Computed values

| crystal | space group | case | method | remark | result | measured |
|---|---|---|---|---|---|---|
| strontium gold copper silicide SrAuCuSi$_2$ | No. 119 | +0.8% [001] uniaxial strain | r²SCAN | - | theoretical bandgap 0.00 eV | - |
| CaGeAs$_2$O$_8$ | No. 12 | - | r²SCAN | - | ΔH$_f$ -1.85 eV/atom | - |
| BaRu$_2$BP | No. 107 | - | SevenNet-l3i5 (machine-learned potential) | - | compression modulus 90 GPa | - |
| intermetallic YScAuAg | No. 99 | - | r²SCAN | - | c-axis resistivity due to electron-phonon scattering at 300 K 40.97 micro-ohm cm; electron-phonon coupling constant λ 0.475; mean free path of electrons at 300 K 4.552 nm | - |
| osmium gallium chloride OsGaCl$_6$ | No. 166 | - | HSE12 | not the ground state | theoretical bandgap 1.40 eV | - |
| PbB2SnO6 | R-3 | - | GGA-PBEsol | - | lowest ω$_{opt}$(Γ) (< 0 if imaginary) 83.37 cm⁻¹; direction-averaged optical dielectric constant 4.043; orientationally averaged refractive index in the long-wavelength limit 2.011; birefringence Δn (n$_e$ − n$_o$) -0.105 | - |
| Li2VI3F | Immm | - | r²SCAN | - | ΔH$_f$ -1.52 eV/atom | - |
| beryllium cadmium zinc sulfide BeCdZn$_2$S$_4$ | No. 121 | - | PET-OMat-S (machine-learned potential) | - | C44 45.12 GPa; polycrystalline Poisson's ratio ν (Hill average) 0.291; isotropic aggregate V$_P$ 5.358 km s⁻¹; transverse sound velocity v$_t$ of the polycrystalline aggregate 2.907 km s⁻¹; Debye temperature from elastic wave velocities 356.9 K | - |
| AgZnPO4 | I-4 | -0.8% biaxial strain in the (001) plane | r2SCAN+D3(BJ) | - | volume per atom 14.0 A^3/atom | unstrained AgZnPO4 (P21/c): volume 14.08 Å³/atom (296 K, diffraction) |
| PdTeSe | P21/c | +1.6% uniaxial strain along [010] | r²SCAN | - | mean density of states in a window of roughly ±0.4 eV centred on E$_F$ 0.524 states/eV per atom | - |
| intermetallic MnPd$_7$ | No. 225 | - | PBEsol+DMFT | not the ground state | largest lasting magnetic moment of any d shell in the paramagnetic regime 4.224 μB; largest instantaneous d-shell magnetic moment 4.289 μB | - |
| YPdIn | P-62m | - | LDA | - | mean density of states in a window of roughly ±0.4 eV centred on E$_F$ 0.600 states/eV per atom | - |
| CsZnInBr$_2$Cl$_4$ | No. 5 | - | HSE06 | - | theoretical bandgap 4.63 eV | - |
| Sn2STeSe2 | Cm | - | rVV10 | - | volume per atom 34.0 A^3/atom | - |
| intermetallic CaAu$_2$AgZn$_2$ | No. 164 | -3% isotropic strain within the (0001) plane | r²SCAN | - | unit-cell parameter a 4.330 angstrom; lattice parameter c 6.960 angstrom; ρ$_{calc}$ 9.883 g/cc; average nearest-neighbour interatomic distance 2.670 angstrom; shortest bond length from Ag to its first coordination sphere 2.796 angstrom; distance from Ag to its farthest first-shell neighbor 3.480 angstrom | - |
| Ge5SSe2Te2 | R3m | - | PET-OMAD-S (machine-learned potential) | - | ΔH$_f$ -0.18 eV/atom | - |